Computed values

DFT-HSE06 predicts that Zn_Al (next to 8 Al and 4 Ta) in Al₅Ta₄ [I4/mmm] (1/15 substitution) has a substitution energy of 0.11 eV.

MACE-MPA-0+D3(BJ) (machine-learned potential) predicts that Sb_S (site 2 of 2) in 3R-MoS₂ (1/32 substitution) has a substitution energy of 1.94 eV.

DFT (LDA) gives HfSbS₄ [C2/m] a DOS within ~0.2 eV of E_F of 0.300 states/eV per atom.

HSE06+D3(BJ) predicts that Pt5Se7STe2 [P-1] (far pair) has a DOS within ~0.4 eV of E_F of 0.159 states/eV per atom.

DFT-HSE06 predicts that V_Co (q = 0) in Co₄TaYB₄ [P4/mmm] (periodic cell with 40 atoms) has a DOS within ~0.4 eV of E_F of 0.332 states/eV per atom.

DFT-PBEsol predicts that a (112̄0) slab of Al₃AgTi₂ [P3m1] (8.7 Å slab) has a work function of 3.83 eV.

HSE06+D3(BJ) predicts that ZnSn₂Mg₃O₆ [Pm] has a calculated largest energy gap near the Fermi level of 2.846 eV and a calculated occupied-unoccupied gap of 2.846 eV.

DFT (LDA) gives Zr substituting for Tm in NaTmS2 [R-3m] (25% Zr) a DOS within ~0.4 eV of E_F of 1.677 states/eV per atom, a spin polarisation near the Fermi level of -97.78 %, a total magnetic moment per cell of 5 μ_B and a maximum spin magnetic moment on a single atom of 1.542 μ_B.

MACE-MPA-0 (machine-learned potential) predicts that V3Ir [Fm-3m] has a cell volume per atom of 13.6 Å3/atom. When V3Ir (Pm-3n) is measured, the volume is 13.70 Å³/atom (diffraction).

DFT-r2SCAN gives the (100) surface of KMoPO5Cl [P4/nmm] (9.7 Å film) an electron affinity (EA) of 4.43 eV.

vdW-DF-C09 gives V_Mg (q = 0) in zinc-blende MgS (54-atom simulation cell, Mg-rich chemical potentials) (remark: doubtful: it includes the strain energy of another functional's geometry) a defect formation energy of 6.27 eV.

vdW-DF3-opt2 predicts that AgCa₂N [Cmcm] has a calculated band-gap energy of 0.00 eV.

DFT-r2SCAN gives Ca substituting for Mg (site 2 of 3) in Mg6LaCu2 [P4/mmm] (1 in 24) a DOS within ~0.4 eV of E_F of 0.521 states/eV per atom.

DFT (LDA) gives Zn₃La₂Ge [Pmm2] a DOS within ~0.4 eV of E_F of 0.827 states/eV per atom.

GAM gives Sn_Al in Al₂ZnSe₄ [I4̄2m] (1/10 substitution) a total magnetic moment per cell of 0.999 μ_B and a maximum spin magnetic moment on a single atom of 0.164 μ_B.

DFT-r2SCAN gives Al₅Nb [C2/c] (remark: doubtful: the average over energy may be far from the value at the Fermi level itself, and can even change the other way) a DOS within ~0.4 eV of E_F of 0.288 states/eV per atom.